DFT results

| crystal | space group | system | observed | theory | remark | result |
|---|---|---|---|---|---|---|
| Mg4Ta3TiN8 | R-3m | C substituting for N (next to 3 Mg, 2 Ta and 1 Ti), 1 in 16 | - | DFT-HSE06 | - | substitutional energy 1.97 eV |
| chalcopyrite silver gallium telluride | - | Fe dopant on an Ag site, 1 in 8 | - | r2SCAN+rVV10 | - | M_tot per cell 3 Bohr magnetons; largest single-site spin moment (m_max) 2.895 Bohr magnetons |
| hexagonal LiIO3 (lithium iodate) | P63 | - | volume = 13.44 Å³/atom (diffraction) | DFT-PBEsol | - | mean atomic volume 12.8 Å3/atom |
| monoclinic Ca2MnFe3C4 | C2 | - | - | PET-OMat-S (machine-learned potential) | - | incompressibility 186 GPa |
| Fe2Pd8Au | C2/m | (100) surface, 13.2 Å film | - | MACE-MPA-0 (machine-learned potential) | - | surface energy 1.78 J m-2 |
| IrPdNi2Si2 | P4mm | neutral Ni-on-Pd antisite, 24-atom cell, from the pure elements | - | DFT-HSE06 | doubtful: it includes the strain energy of another functional's geometry | formation enthalpy 0.68 eV |
| InSb2S4F | - | As substituting for Sb (5-fold site) in a sheet, 1 in 8 | - | HISS | - | calculated largest E_g near the Fermi energy 2.921 eV; calculated HOMO-LUMO gap 2.921 eV |
| Ta2Se | P4/nmm | W substituting for Ta (14-fold site), 1 in 16 | - | vdW-DF-cx | doubtful: it includes the strain energy of another functional's geometry | substitutional energy 0.41 eV |
| tetragonal Sc3RuAl2 | P4/mmm | neutral Sc on the Ru site, 24-atom cell, from the pure elements | - | DFT-r2SCAN | - | formation enthalpy 2.43 eV |
| trigonal GaAl5As2Sb4 | P3m1 | Si dopant on a Ga site, 1 in 4 | - | DFT-r2SCAN | - | lattice parameter a 4.241 Å; c 20.90 Å; average nearest-neighbor distance at the 4-coordinate dopant site 2.616 Å; relative change in volume per atom 0.070 % |
| monoclinic BaCuSnSb | P21/m | - | - | DFT-HSE06 | - | density of states within about 0.4 eV of the Fermi energy 0.314 states/eV per atom |
| tetragonal Hf3MnIr2 | P4/mmm | neutral Mn vacancy, 24-atom cell, from the pure elements | - | DFT-PBEsol | - | formation enthalpy 1.26 eV |
| Cd3Zn2S5 | - | (100)-oriented film, about 8 Å thick ({110} on the underlying cubic axes), with Se for the outermost S | - | sX-LDA | - | ionisation energy 6.47 eV |
| hexagonal VPt3 (0001) surface | P63/mmc | 6.7 Å film | - | AM05 | - | density of states within about 0.2 eV of the Fermi energy 0.805 states/eV per atom; DOS spin polarization near E_F 28.35 %; largest single-site spin moment (m_max) 0.761 Bohr magnetons |
| orthorhombic PtPd8Sn2 (001) surface | Immm | 11.8 Å film | - | DFT-HSE06 | - | density of states within about 0.2 eV of the Fermi energy 0.311 states/eV per atom |
| orthorhombic Ti2NbGe6 (001) surface | C222 | 13.5 Å film | - | DFT-HSE06 | - | work function Φ 4.16 eV |